According to PBEsol, tetragonal YPd₅Se (P4/mmm) has a V/N of 16.8 Å³/atom.

At the TM level, tetragonal Ca₂Ir₃As₄ (P4mm) (ε_[001] = -0.75%, uniaxial) shows a V/N of 18.5 Å³/atom.

At the r2SCAN+rVV10 level, monoclinic Ta₅Mo₂ (C2/m) shows a V/N of 17.1 Å³/atom.

According to r²SCAN, hexagonal GeSe (P6₃/mmc) ((101̄0) in-plane biaxial strain of +1.2%) has a V/N of 22.9 Å³/atom. Measurements on unstrained GeSe (Pnma) find a volume of 22.91 Å³/atom (diffraction).

At the PBEsol level, Ta6Co5Cu (Immm) shows a V/N of 14.2 Å³/atom.

At the HSE06 level, monoclinic RbKAuAs (P2₁/m) shows a V/N of 31.8 Å³/atom.

According to CHGNet 0.3.0 (machine-learned potential), orthorhombic InSbO₄ (Cmmm) has a V/N of 12.8 Å³/atom.

At the HSE06 level, tetragonal Rb₃MnO₄ (I4̄2m) shows a V/N of 21.1 Å³/atom.

At the r²SCAN level, trigonal CsPdO₆Br (P312) shows a V/N of 16.5 Å³/atom.

At the PET-MAD-S 1.6 (machine-learned potential) level, orthorhombic HfTaZr (Imma) shows a V/N of 21.6 Å³/atom.

According to PBEsol, MgCd5Se6 (C222) has a V/N of 27.9 Å³/atom.

At the HSE06+D3 level, C10H6Tl2F4N4 (C2/m) shows a V/N of 13.1 Å³/atom.

At the r²SCAN level, Sc3CoGaAl2SnGe (Ima2) shows a V/N of 17.8 Å³/atom.

According to HSE06, hexagonal Ti₄AlN₃ (P6₃/mmc) has a V/N of 11.1 Å³/atom. As measured, Ti4AlN3 (P63/mmc) has a volume of 11.33 Å³/atom (diffraction).

According to PET-OMAD-S (machine-learned potential), orthorhombic ordered Cd₀.₆Hg₀.₄Te (Imm2) has a V/N of 34.4 Å³/atom.

At the PBEsol level, CaCoSb2 (P4/nmm) (at 4 GPa) shows a V/N of 21.0 Å³/atom.

At the GFN1-xTB (tight binding) level, BN (Fmm2) shows a V/N of 9.3 Å³/atom. When BN (F-43m) is measured, the volume is 5.91 Å³/atom (diffraction).

According to r²SCAN, tetragonal LaCuTiO₄ (P4/nmm) (at a pressure of 9 GPa) has a V/N of 11.8 Å³/atom.

At the r²SCAN level, Ag2HgSiSe2Te2 (Pm) (-2.4% uniaxial strain along [001]) shows a V/N of 28.3 Å³/atom.

At the r²SCAN level, CsRb2MnO4 (I-4) shows a V/N of 23.4 Å³/atom.

According to r²SCAN, rhombohedral TaNb₂WC₄ (R3̄m) (R3̄m atomic arrangement with 40% mixed pairs) has a V/N of 11.0 Å³/atom.

According to r²SCAN, orthorhombic Ru₅Al₂In (Cmmm) has a V/N of 14.4 Å³/atom.

According to HSE06, Cd5HgS4Se2 (P3m1) has a V/N of 26.8 Å³/atom.

According to r²SCAN, TaNbS5 (Immm) has a V/N of 24.6 Å³/atom.

At the MACE-MPA-0 (machine-learned potential) level, orthorhombic Cu₂PbS₂Te (Imm2) (remark: doubtful: it relaxed to a cell whose proportions differ from the given one's by over 8%) shows a V/N of 24.2 Å³/atom.

According to MACE-MPA-0 (machine-learned potential), cubic Ag₃P (Pm3̄m) has a V/N of 27.9 Å³/atom.

At the PET-OMat-S (machine-learned potential) level, Lu2NiZnO6 (C2/m) shows a V/N of 10.8 Å³/atom.

According to r2SCAN+D3(BJ), trigonal GeP₂O₆F₂ (P3̄) has a V/N of 11.8 Å³/atom.

According to PET-OMat-S (machine-learned potential), cubic La₆YSe₈ (Fm3̄m) has a V/N of 29.8 Å³/atom.

At the r²SCAN level, M-GdNbO₄ (ε_[010] = +1%, uniaxial) shows a V/N of 12.8 Å³/atom.

According to HSE06+D3, triclinic C₆H₇FO₃ (P1) (at a pressure of 2 GPa) has a V/N of 7.5 Å³/atom. As measured, C6H7FO3 (P1) at ambient pressure has a volume of 8.39 Å³/atom (150 K, diffraction).

At the r²SCAN level, TiIn2AlO6 (R3) shows a V/N of 11.0 Å³/atom.